DFT-PBEsol gives MnCo6Pt in #25 (remark: doubtful) an atomic volume of 11.0 Å³ per atom.
PET-OMat-S (machine-learned potential) gives Ta5VPdAu in #25 (1 + 1 superlattice) a bulk modulus K of 186 GPa.
rev-vdW-DF2 predicts that Ru3AsP in #164 (2 + 2 superlattice) has a near-Fermi-level density of states (DOS, window half-width ≈ 0.4 eV) of 0.673 states/eV per atom.
DFT-PBEsol gives CdHgS2 in R-3m a ΔHf of -0.30 eV per atom.
DFT-r2SCAN predicts that Cs3Ag2I in #123 has a computed band gap of 0.50 eV.
DFT-PBEsol gives MgNbCo2 in Fm-3m a ΔHf of -0.07 eV per atom.
RPA@r²SCAN predicts that VRh3 in Pm-3m has a ΔHf of -0.41 eV per atom.
Measurements on NbO2 (I41/a) find a volume of 11.59 Å³/atom (diffraction). DFT (LDA) gives rutile niobium dioxide an atomic volume of 11.5 Å³ per atom.
DFT-PBEsol predicts that MgSnPAs in Cc has a harmonic average of the effective mass of holes over crystal directions of 0.188 mₑ.
DFT-PBEsol predicts that Cr2Ir2CoNi in #2 (2 + 2 superlattice) has a ΔHf of -0.15 eV per atom.
DFT-r2SCAN predicts that Ag2In in #63 has a near-Fermi-level density of states (DOS, window half-width ≈ 0.4 eV) of 0.264 states/eV per atom.
PBEsol+DMFT predicts that Ti4MoCo3 in #123 has a largest long-lived d-shell local moment in the paramagnetic state of 0.322 μ_B, a largest equal-time local magnetic moment of any d shell of 1.734 μ_B and a quasiparticle mass enhancement of 1.359.
PET-MAD-S 1.6 (machine-learned potential) gives Ti2Si in #140 an atomic volume of 15.6 Å³ per atom.
SevenNet-l3i5 (machine-learned potential) predicts that Nb6InSn in Pm-3 (1 + 1 superlattice) has an atomic volume of 19.0 Å³ per atom.
r²SCAN+D3(BJ) predicts that YLuTa2S8 in #10 (2 + 2 superlattice) has a ΔHf of -1.63 eV per atom.
In the lab, TaV2 (Fd-3m) shows a Poisson's ratio of 0.375 (300 K, resonant ultrasound spectroscopy) and a Debye temperature of 295 K (polycrystal, from elastic constants, resonant ultrasound spectroscopy). vdW-DF3-opt1 gives TaV2 Laves phase in #227 a Hill-averaged Poisson ratio of 0.414, a speed of sound (longitudinal, polycrystalline) of 4.956 km s⁻¹, a transverse elastic wave velocity in the polycrystal of 1.898 km s⁻¹ and a Debye characteristic temperature from elastic data of 262.1 K.
DFT-HSE06 gives MnFeNi4GaSi in P4mm (2 + 2 superlattice) (remark: doubtful: it includes the strain energy of another functional's geometry) a ΔHf of -0.39 eV per atom.
PET-OMat-S (machine-learned potential) gives PdAu in #221 (1 + 1 superlattice) an atomic volume of 16.6 Å³ per atom.
DFT-PBEsol predicts that MgNbFe2 in #225 has a mass per unit volume of 7.203 g cm⁻³, an average distance from each atom to its closest neighbor of 2.578 angstrom, a lattice constant a of 5.954 angstrom and a mean interatomic distance between iron and its 8 nearest neighbouring atoms of 2.578 angstrom.
DFT-PBEsol predicts that Co3Ni3Pt2 in #47 (1 + 1 superlattice) has a ΔHf of -0.05 eV per atom.
DFT-PBEsol gives CuHg2GaSe4 in #121 a ΔHf of -0.33 eV per atom.
In the lab, GaAs (zinc blende, F-43m) shows a hole mass of 0.5 m_e. HSE03 gives WZ gallium arsenide a harmonic average of the effective mass of holes over crystal directions of 0.150 mₑ.
Experimentally, VO2 (monoclinic) has a band gap of 0.7 eV (semiconducting phase below 67 C). PBEsol+DMFT gives paramontroseite vanadium dioxide a computed band gap of 0.00 eV.
PET-OMat-S (machine-learned potential) gives Fe2Co2PtNi in P6mm (1 + 1 superlattice) an atomic volume of 12.1 Å³ per atom.